1. cotunnite-type SnCl2, (100) plane strained biaxially by +1.5%: HSE06@PBE calculated energy band gap 3.93 eV; vs expt.: unstrained SnCl2 (Pnma): band gap = 3.9 eV (300 K, diffuse reflectance)
2. 10H-ZnS, (10-10) plane strained biaxially by +1.5%: GGA-PBE volume 20.6 Å3/atom; vs expt.: unstrained ZnS (10-layer polytype, P63mc): volume = 19.76 Å³/atom (diffraction)
3. HfTaC2 (P2/m, monoclinic), ε_[100] = +1.2%, uniaxial: GGA-PBE unit cell dimension a 5.655 Å, b-axis length 3.217 Å, c 7.866 Å, density 13.35 g/cm^3, average nearest-neighbor distance 2.269 Å, shortest Hf–neighbor distance in the first coordination shell 2.293 Å; vs expt.: unstrained Ta0.5Hf0.5C (alloy, rock salt, Fm-3m): density = 13.6 g/cm³ (X-ray diffraction)
4. TaZrSe3Te (P3m1, trigonal): rev-vdW-DF2 density of electronic states g(E) within roughly 0.2 eV on either side of the Fermi level 0.617 states/eV per atom
5. TaCrN2 (Pmm2, orthorhombic): GGA-PBEsol calculated energy band gap 0.00 eV
6. MgCdZnSe3 (P3m1), on the lattice of MgCdZnS3: HSE06@PBE calculated minimum vertical band gap 2.459 eV
7. HfTiN2 (P4/mmm, tetragonal), ε_[110] = +1.6%, uniaxial: r²SCAN (remark: without LO-TO splitting) maximum zone-center phonon frequency (no LO-TO splitting) 573 cm-1
8. Cd3ZnS3Se (Ima2, orthorhombic): GGA-PBEsol volume 24.0 Å3/atom